fcc palladium | GGA-PBE | mean atomic volume: 15.3 A^3/atom [lab value: volume 14.75 Å³/atom (diffraction)]
calcium diazenide (CaN2) (space group I4/mmm), Hf atom occupying a Ca lattice site, 1/8 substitution | PET-OMAD-S (machine-learned potential) | ΔE_sub: -0.24 eV
Cr1 Nb1 P2 W2(110) surface (space group P4mm), 9.0 Å slab | GGA-PBE (remark: doubtful) | density of states within about 0.2 eV of the Fermi energy: 0.668 states/eV per atom
rhombohedral Bi2Te3 (space group R-3m), sheet, 2 layers | PBE+D3(BJ) | cleavage energy: 0.46 J/m²
Ge4 Si3 Sn1 (space group Amm2) | GGA-PBE | density of states within about 0.4 eV of the Fermi energy: 0.372 states/eV per atom
rock salt niobium monocarbide (space group Fm-3m) | DFT-LDA | mean atomic volume: 10.9 A^3/atom [lab value: volume 11.16 Å³/atom (diffraction)]
CdZn3O4 (space group P3m1), (11-20) surface, 8.4 Å film | GGA-PBE | computed bandgap energy: 0.97 eV [lab value: CdZn3O4 (alloy, P63mc): band gap 2.46 eV (film, near-band-edge luminescence)]
Al3 Co2(100) surface (space group C2/m), 14.8 Å slab | GGA-PBEsol (remark: doubtful: the cells may differ in a second way, such as a distortion that only some of them made, so their differences needn't come from the stated change) | work function φ: 3.87 eV
molybdenum monoarsenide (MoAs) (space group I4_1md), (110)-oriented surface, 8.2 Å slab | GGA-PBEsol | density of states within about 0.2 eV of the Fermi energy: 0.991 states/eV per atom
Al7 Cu1 (space group C2/m), neutral Al-site vacancy (site 4 of 4), supercell of 32 atoms, under aluminum-rich conditions | optB88-vdW (remark: doubtful: it includes the strain energy of another functional's geometry) | formation enthalpy: 0.28 eV
N4 Nb3 P2 Ta3 (space group P1) | GGA-PBEsol (remark: doubtful: it includes the strain energy of another functional's geometry) | mixing enthalpy with respect to C2 TaNbP2 and C2 TaNbN2: 309.0 meV/atom
cubic SrF2 (space group Fm-3m), (311) surface, 5.3 Å film | HSE06@PBE | computed bandgap energy: 6.75 eV